{"formula": "KAgO2", "sg": "No. 15", "xc": "DFT (r2SCAN)", "remark": "without LO-TO splitting", "highest phonon wavenumber at q = 0 (without LO–TO splitting) [cm⁻¹]": 596}
{"formula": "Ba2Cu2In", "sg": "No. 71", "case": "same cell size and shape as Ba2Ag2In", "xc": "DFT (r2SCAN)", "mean nearest-neighbour distance [angstrom]": 3.029, "mean Cu-site bond distance (CN = 10) [angstrom]": 3.346}
{"formula": "MgHgBeS3", "sg": "No. 44", "xc": "HISS+SOC", "computed lowest direct band-gap energy E_dir [eV]": 3.017}
{"formula": "TaSe2H", "sg": "No. 160", "case": "same cell size and shape as TaS2H", "xc": "DSH", "computed energy band gap [eV]": 2.02}
{"formula": "cubic perovskite BaPbO3", "xc": "DFT (PBEsol)", "cell volume per atom [Å³ per atom]": 15.7, "measured": "BaPbO3 (C2/m): volume 15.47 Å³/atom (diffraction)"}
{"formula": "Sr2Ge", "sg": "No. 225", "xc": "PET-OMAD-S (machine-learned potential)", "incompressibility [GPa]": 24}
{"formula": "SrZn5", "sg": "P6/mmm", "xc": "HISS", "remark": "without LO-TO splitting", "highest phonon wavenumber at q = 0 (without LO–TO splitting) [cm⁻¹]": 211}
{"formula": "HfO2", "sg": "No. 29", "case": "under +3.6% shear between [100] and [010]", "xc": "hybrid DFT (HSE06)", "computed energy band gap [eV]": 5.99, "measured": "unstrained HfO2 (monoclinic, P21/c): band gap 5.54 eV (single crystal, optical measurement quoted from earlier work)"}
{"formula": "PtCu3", "sg": "R-3m", "xc": "hybrid DFT (HSE06)", "cell volume per atom [Å³ per atom]": 13.0}
{"formula": "CaNi3Al2", "sg": "No. 191", "xc": "DFT (r2SCAN)", "cell volume per atom [Å³ per atom]": 14.9}
{"formula": "PtPd5As", "sg": "No. 123", "xc": "DFT (PBEsol)", "electron-phonon resistivity at 300 K [micro-ohm cm]": 11.5}
{"formula": "V2Ni4AlGa5", "sg": "I4/mmm", "xc": "PET-OMat-S (machine-learned potential)", "incompressibility [GPa]": 148}
{"formula": "Mo2PtNi", "sg": "No. 25", "xc": "DFT-LDA", "N(E) within ~0.2 eV of EF [states/eV per atom]": 0.817, "average vF [10⁵ m/s]": 3.326}
{"formula": "TiZn2Ir", "sg": "No. 123", "xc": "PET-OMAD-S (machine-learned potential)", "cell volume per atom [Å³ per atom]": 14.1}
{"formula": "RuCuAl2", "sg": "No. 225", "xc": "optB88-vdW", "formation enthalpy [eV atom⁻¹]": -0.40}
{"formula": "Rb2NaInI4", "sg": "No. 10", "case": "+0.75% biaxial strain parallel to (100)", "xc": "r²SCAN+D3(BJ)-ATM", "computed energy band gap [eV]": 3.10}
{"formula": "Bi2O2Se", "sg": "No. 71", "xc": "DFT (PBEsol)", "effective mass of electrons [m0]": 0.30, "measured": "Bi2O2Se (body-centred tetragonal, I4/mmm): electron mass 0.14 m_e (single crystal, in the basal plane, 10 K, ARPES)"}
{"formula": "Ca4AlGa3O10", "sg": "No. 42", "xc": "HSE06+BSE", "refractive index n at 589 nm with electron-hole interaction": 1.889}
{"formula": "Hg5MgS4Te2", "sg": "No. 156", "xc": "DFT (r2SCAN)", "formation enthalpy [eV atom⁻¹]": -0.41}
{"formula": "MoRuCu", "sg": "I4mm", "xc": "hybrid DFT (HSE06)", "computed energy band gap [eV]": 0.00}
{"formula": "wurtzite CdTe", "case": "-0.5% [0001] uniaxial strain", "xc": "sX-LDA", "cell volume per atom [Å³ per atom]": 33.9, "measured": "unstrained CdTe (F-43m): volume 34.01 Å³/atom (diffraction)"}
{"formula": "RbLiZnSe2", "sg": "No. 119", "xc": "DFT (r2SCAN)", "cell volume per atom [Å³ per atom]": 24.4}
{"formula": "FeCu3C6N6", "sg": "No. 162", "xc": "DFT (r2SCAN)", "formation enthalpy [eV atom⁻¹]": 0.29}
{"formula": "InYAl4", "sg": "No. 164", "xc": "hybrid DFT (HSE06)", "computed energy band gap [eV]": 0.00}